Calculated properties

* Sr4V2O4(Se2O5)(SeO3)4 [Fdd2]: r2SCAN+D4 V/N 14.7 Å³/atom; vs expt.: volume = 14.90 Å³/atom (296 K, diffraction)
* Ce3Ga3Ge2O10S3 [P-62c, hexagonal]: DFT-LDA V/N 14.8 Å³/atom
* zinc indium sulfide Zn2In2S5 [R3m, rhombohedral]: rev-vdW-DF2 V/N 22.2 Å³/atom; vs expt.: volume = 22.00 Å³/atom (diffraction)
* fluorite-type cobalt disilicide: rVV10 V/N 13.1 Å³/atom; vs expt.: volume = 12.87 Å³/atom (diffraction)
* beta-pyrochlore CsOs2O6: vdW-DF2 V/N 15.7 Å³/atom
* alpha-bismuth(III) oxide [P21/c, monoclinic]: optB88-vdW V/N 16.8 Å³/atom; vs expt.: volume = 16.51 Å³/atom (diffraction)
* A15 Mo3Si [Pm-3n]: r2SCAN+rVV10 V/N 14.5 Å³/atom; vs expt.: volume = 14.61 Å³/atom (diffraction)
* vacancy-ordered double perovskite rubidium hexabromostannate: BEEF-vdW V/N 37.9 Å³/atom
* beta-silver telluride [P21/c, monoclinic]: HSE06+D3 V/N 21.5 Å³/atom; vs expt.: volume = 22.61 Å³/atom (diffraction)
* B2 HfCo [Pm-3m, cubic]: HSEsol V/N 15.9 Å³/atom; vs expt.: volume = 15.84 Å³/atom (diffraction)
* Ag8SiS6 [Pna21]: r2SCANh V/N 19.9 Å³/atom; vs expt.: volume = 19.59 Å³/atom (diffraction)
* Zr2SnC MAX phase [P63/mmc]: DFT-LDA V/N 17.2 Å³/atom
* wurtzite cadmium selenide [P63mc, hexagonal]: revTPSS V/N 29.0 Å³/atom; vs expt.: volume = 28.05 Å³/atom (diffraction)
* PbFe12O19 (lead hexaferrite) [P63/mmc, hexagonal]: BLYP V/N 11.2 Å³/atom; vs expt.: volume = 10.44 Å³/atom (diffraction)
* aragonite-type strontium carbonate: r2SCAN+rVV10 V/N 12.7 Å³/atom; vs expt.: volume = 12.95 Å³/atom (diffraction)
* hexagonal perovskite Ba5Ta4O15: rev-vdW-DF2 V/N 14.4 Å³/atom; vs expt.: volume = 14.29 Å³/atom (298 K, diffraction)